Simulation summary

WAsI (space group Pm, No. 6) was studied in rev-vdW-DF2, where its volume equals 23.4 Å³ per atom.
Within PBE, cubic Rb2Se (+0.8% biaxial strain in the (110) plane) (remark: without LO-TO splitting) is found to have a top optical phonon of 93 cm⁻¹.
Within PBEsol+U, rhombohedral FeBiO3 (at 6 GPa) is found to have a largest spin moment on one atom of 4.167 μB. When FeBiO3 (R3c) at ambient pressure is measured, the ordered moment is 3.75 μB (for Fe).
Within PET-OMat-S (machine-learned potential), ordered Sn0.5Si2.5N4 (space group R-3m, No. 166) is found to have an elastic constant C44 of 192.4 GPa, a Poisson's ratio (Hill average) of 0.180, a Vickers hardness (empirical estimate) of 30.99 GPa, a longitudinal speed of sound in a polycrystal of 10.53 km/s, a transverse speed of sound in a polycrystal of 6.573 km/s and an elastic Debye temperature of 1026 K.
Te2MoO9 (space group P-3m1, No. 164) was studied in PBEsol (remark: doubtful), where its hole mass (harmonic mean over directions) equals 1.257 m_e.
Pb9Mn4Dy7Er4 (space group Cmmm, No. 65) was studied in PBE, where its volume equals 25.7 Å³ per atom.
Within optB88-vdW, ordered Ba0.75Sr0.25O (space group Pm-3m, No. 221) (+1.5% uniaxial strain along [001]) is found to have a theoretical band gap of 2.16 eV.
Within PBEsol, WMoS3Se (space group P3m1) is found to have a theoretical smallest direct gap of 1.187 eV.
Within LDA, Hf4Ta (space group P-3m1) (at 0.5 GPa) is found to have a volume of 20.0 Å³ per atom.
In2AlP2Sb (space group Imm2) was studied in PBEsol0, where its theoretical smallest direct gap equals 1.508 eV.
InAuSe2 (space group P3m1, No. 156) was studied in PET-OMAD-S (machine-learned potential), where its volume equals 27.4 Å³ per atom.
Within GLLB-SC, ordered Sn0.5Ge2.5N4 (space group F-43m, No. 216) (-0.8% uniaxial strain along [001]) is found to have a mean electron mass of 0.16 electron masses.
Within HSEsol, RuSrO3 (space group Imma, No. 74) is found to have a largest spin moment on one atom of 1.136 μB. As measured, RuSrO3 (Pnma) has an ordered moment of 1.4 μB (for Ru, neutron powder diffraction).
Within PBE, Ta2Ru3Co3 (space group Pmmm) is found to have an energy of formation of -0.20 eV per atom.
ZrPbO3 (space group Amm2, No. 38) was studied in AM05 (remark: doubtful: it includes the strain energy of another functional's geometry), where its energy relative to the Pnma structure equals 8.62 meV/atom.
Within PBEsol, ordered PtGe0.5Si0.5 (space group Pmn2_1, No. 31) (-1% biaxial strain in the (010) plane) is found to have a lattice constant a of 3.590 Å, a lattice constant b of 5.781 Å, a lattice constant c of 5.941 Å, a density of 13.22 g/cm³, a mean distance to the nearest neighbour of 2.464 Å and a shortest distance from Pt to its first shell of neighbours of 2.423 Å.
Within GFN1-xTB (tight binding), ε-CoSi (at 12 GPa) is found to have a volume of 10.9 Å³ per atom.
A-type Y2O3 (+2% biaxial strain in the (11-20) plane) was studied in PBE, where its theoretical band gap equals 4.15 eV. Experimentally, unstrained Y2O3 (cubic, Ia-3) has a band gap of 5.6 eV.
Ga5P4As (space group R3m) was studied in GFN1-xTB (tight binding), where its bulk modulus equals 66 GPa.
Within LDA, NiCoFe (space group I4mm, No. 107) is found to have a net moment of 1.56 μB per atom. Experiment gives Fe0.333Co0.333Ni0.333 (alloy, Fm-3m) a saturation moment per atom of 1.702 μB (5 K, SQUID magnetometry).
W3MoGeSi7 (space group Pmm2) (+1.5% shear strain between [001] and [010]) was studied in PET-MAD-S 1.6 (machine-learned potential), where its energy relative to the unstrained cell equals 1.618 meV/atom and its shear stress equals 2.594 GPa.
rutile-type ZrO2 was studied in RPBE (remark: doubtful: it includes the strain energy of another functional's geometry), where its energy of formation equals -3.23 eV per atom. When ZrO2 (phase not stated) is measured, the formation enthalpy is -1086 kJ/mol (298 K).
Nb2TiCN2 (space group P3m1, No. 156) was studied in SevenNet-l3i5 (machine-learned potential), where its energy of formation equals -1.02 eV per atom.
Fe2KSe3 (space group Cmcm, No. 63) was studied in r2SCAN, where its theoretical band gap equals 0.00 eV.